crystal & space group & system & functional & cell volume per atom [A^3/atom] & measured \\
\hline
HgY & Pm-3m & - & DFT-PBEsol & 25 & volume 24.92 Å³/atom (diffraction) \\
Na2Te & Fm-3m & -2% uniaxial strain along [001] & PET-OMat-S (machine-learned potential) & 33 & unstrained Na2Te (Fm-3m): volume 32.42 Å³/atom (diffraction) \\
Al2Ge2La & P-3m1 & -1% [0001] uniaxial strain & DFT-PBEsol & 22 & unstrained Al2Ge2La (P-3m1): volume 22.43 Å³/atom (diffraction) \\
AlB2-type vanadium diboride & P6/mmm & - & PET-OMAD-S (machine-learned potential) & 8 & volume 7.82 Å³/atom (diffraction) \\
ordered Ta0.4Nb0.6 & R-3m & - & PET-OMat-S (machine-learned potential) & 18 & - \\
BeHgS2 & P3m1 & - & PET-MAD-S 1.6 (machine-learned potential) & 20 & - \\
ordered Ga0.75Al0.25P & P-43m & - & DFT-PBEsol & 20 & - \\
ordered Zr0.5Ti0.5Si2 & F222 & - & optB88-vdW & 16 & - \\
B27 titanium monosilicide & - & - & DFT-r2SCAN & 15 & - \\
α-elemental tin & - & (001) in-plane biaxial strain of -3% & DFT-r2SCAN & 34 & unstrained Sn (Fd-3m): volume 34.19 Å³/atom (diffraction) \\
PbSeSnTe & R3m & - & DFT-PBEsol & 30 & - \\
zinc-blende boron monophosphide & - & - & DFT-PBEsol & 12 & volume 11.68 Å³/atom (diffraction) \\
AsB2N & P-4m2 & (100) in-plane biaxial strain of +1% & DFT-PBEsol & 10 & - \\
PtSi & Pmma & - & DFT-PBEsol & 14 & PtSi (Pnma): volume 14.95 Å³/atom (diffraction) \\
TiHfCN & P4/mmm & - & AM05 & 11 & - \\
HfSiC2 & P-4m2 & - & rSCAN & 13 & - \\